We ran PBE+D3(BJ) on NbS₂ (niobium disulfide) in Pa-3 (under an applied pressure of 8 GPa) and found that its density is 5.045 g/cc, its mean NN distance is 2.429 Å and its minimum Nb–neighbor distance d_min is 2.429 Å. In the lab, NbS2 (rhombohedral, R3m) at ambient pressure shows a density of 4.4 g/cm³ (298 K). When Zn₂SnGeO₆ in R3 is calculated with PBE, the density is 6.235 g/cc, the mean NN distance is 1.974 Å, the unit cell dimension a is 5.227 Å, the lattice parameter c is 14.12 Å and the average first-shell bond length around the Zn site is 2.121 Å. We ran rev-vdW-DF2 on rhombohedral germanium selenide and found that its density is 5.453 g/cc, its mean NN distance is 2.676 Å, its unit cell dimension a is 3.961 Å, its lattice parameter c is 10.19 Å and its minimum Ge–neighbor distance d_min is 2.676 Å. As measured, it has c = 10.01 Å (powder XRD). As measured, GeSe (Pnma) has a density of 5.6 g/cm³. We ran PBEsol on inverse perovskite Ba3PbO in Pm-3m and found that its density is 6.595 g/cc, its mean NN distance is 2.939 Å, its unit cell dimension a is 5.428 Å and its mean bond length between the Ba site and its 2 nearest neighbours is 2.714 Å. As measured, it has a = 5.489 Å (single crystal, 295 K, single-crystal X-ray diffraction). We ran PBEsol on PbSnSTe in P2/m and found that its density is 7.178 g/cc and its mean NN distance is 2.984 Å. When CaTiO₃ (calcium titanate) in P4mm is calculated with r²SCAN, the density is 3.846 g/cc, the mean NN distance is 1.976 Å, the unit cell dimension a is 3.818 Å, the lattice parameter c is 4.027 Å and the mean bond length between the Ca site and its 12 nearest neighbours is 2.776 Å. When CaTiO3 (Pnma) is measured, the density is 4.02 g/cm³ (ceramic, fired body). We ran PBEsol on intermetallic Ag₂In₃ in C2/m and found that its density is 8.829 g/cc, its mean NN distance is 2.896 Å, its unit cell dimension a is 5.724 Å, its lattice parameter b is 3.233 Å, its lattice parameter c is 11.55 Å and its β (conventional cell) is 99.56 °. When Al₃B₅Sb₈ in P3m1 is calculated with r2SCAN+D3(BJ), the density is 5.475 g/cc, the mean NN distance is 2.257 Å, the unit cell dimension a is 3.720 Å, the lattice parameter c is 28.06 Å and the average first-shell bond length around the Sb site is 2.486 Å. We ran PBEsol on MoNb₂CN₂ in P-6m2 and found that its density is 8.427 g/cc, its mean NN distance is 2.185 Å, its unit cell dimension a is 2.932 Å, its lattice parameter c is 8.519 Å and its mean bond length between the Mo site and its 6 nearest neighbours is 2.160 Å. When intermetallic Ti₂AgCu in P4mm is calculated with PBEsol, the density is 7.348 g/cc, the mean NN distance is 2.659 Å, the unit cell dimension a is 3.150 Å, the lattice parameter c is 6.084 Å and the mean bond length between the Ag site and its 14 nearest neighbours is 2.884 Å. When Ni2AsSb in Cm is calculated with PBEsol, the density is 8.494 g/cc, the mean NN distance is 2.403 Å, the unit cell dimension a is 6.468 Å, the lattice parameter b is 11.26 Å, the lattice parameter c is 5.060 Å and the β (conventional cell) is 90.69 °. We ran PBE on tungsten titanium oxide (WTi₃O₈) in Cmmm and found that its density is 5.752 g/cc, its mean NN distance is 1.965 Å, its unit cell dimension a is 6.604 Å, its lattice parameter b is 6.726 Å, its lattice parameter c is 5.920 Å and its mean bond length between the Ti site and its 6 nearest neighbours is 2.002 Å. When potassium bismuth tin oxide (KBiSn₂O₆) in Amm2 is calculated with PBE, the density is 6.789 g/cc, the mean NN distance is 2.155 Å, the unit cell dimension a is 8.255 Å, the lattice parameter b is 5.812 Å, the lattice parameter c is 5.929 Å and the mean bond length between the Bi site and its 5 nearest neighbours is 2.389 Å. We ran r²SCAN on In₃BN₄ in Pm and found that its density is 6.570 g/cc, its mean NN distance is 1.864 Å, its unit cell dimension a is 5.331 Å, its lattice parameter b is 3.378 Å, its lattice parameter c is 5.774 Å and its β (conventional cell) is 91.20 °. We ran PBEsol on intermetallic AuAg₂Sn₃ in Fmm2 and found that its density is 10.05 g/cc, its mean NN distance is 2.837 Å, its unit cell dimension a is 5.544 Å, its lattice parameter b is 9.605 Å, its lattice parameter c is 9.544 Å and its mean bond length between the Sn site and its 15 nearest neighbours is 3.310 Å. When molybdenum telluride (Mo₄Te₃) in R-3m is calculated with PBE+D3(BJ), the density is 9.582 g/cc, the mean NN distance is 2.663 Å, the unit cell dimension a is 3.241 Å, the lattice parameter c is 43.82 Å and the average first-shell bond length around the Te site is 2.761 Å. We ran PBE on strontium titanium zirconium oxide (Sr₃Ti₂ZrO₉) in P4/mmm and found that its density is 5.042 g/cc, its mean NN distance is 2.142 Å, its unit cell dimension a is 4.036 Å, its lattice parameter c is 12.01 Å and its mean bond length between the Zr site and its 6 nearest neighbours is 2.054 Å. When calcium lead hafnium oxide (Ca₂PbHf₃O₉) in P4/mmm is calculated with PBE, the density is 7.666 g/cc, the mean NN distance is 2.218 Å, the unit cell dimension a is 4.116 Å, the lattice parameter c is 12.36 Å and the mean bond length between the Ca site and its 12 nearest neighbours is 2.890 Å. We ran PBE on cubic lanthanum aluminate (-1% (001) biaxial strain) and found that its density is 6.491 g/cc, its mean NN distance is 2.050 Å, its minimum first-shell distance around Al is 1.887 Å, its d_max from Al to its first coordination shell is 1.921 Å and its out-of-plane strain normal to (001) is 0.766 %. As measured, unstrained LaAlO3 (pseudocubic perovskite, R-3c) has a density of 6.51 g/cm³ (single crystal, 298 K). When potassium lanthanum zirconium oxide (KLaZrO₄) in P4/nmm is calculated with PBEsol, the density is 5.051 g/cc, the mean NN distance is 2.162 Å, the unit cell dimension a is 3.984 Å, the lattice parameter c is 13.80 Å and the mean bond length between the Zr site and its 5 nearest neighbours is 2.033 Å. When intermetallic Pt₇Cu₃ in C2 is calculated with PBE, the density is 17.49 g/cc, the mean NN distance is 2.703 Å, the unit cell dimension a is 9.487 Å, the lattice parameter b is 4.748 Å, the lattice parameter c is 7.131 Å and the β (conventional cell) is 113.1 °. When antifluorite K2ReCl6 in Fm-3m is calculated with PBEsol, the density is 3.421 g/cc, the mean NN distance is 2.591 Å, the unit cell dimension a is 9.748 Å and the mean bond length between the Re site and its 6 nearest neighbours is 2.346 Å. In experiments on it, the density is 3.34 g/cm³ (298 K) and a = 9.84 Å (K2PtCl6 type). We ran PBEsol on C (carbon) in Fd-3m and found that its density is 3.546 g/cc, its mean NN distance is 1.540 Å, its unit cell dimension a is 3.557 Å and its minimum C–neighbor distance d_min is 1.540 Å. As measured, C (Fd-3m) has a density of 3.515 g/cm³ (diamond, 298 K) and a = 3.567 Å (diamond, 300 K). We ran r²SCAN on indium lithium oxide (In₃Li₅O₄) in P2 and found that its density is 3.926 g/cc, its mean NN distance is 1.876 Å, its unit cell dimension a is 4.807 Å, its lattice parameter b is 7.357 Å, its lattice parameter c is 5.316 Å and its β (conventional cell) is 94.47 °.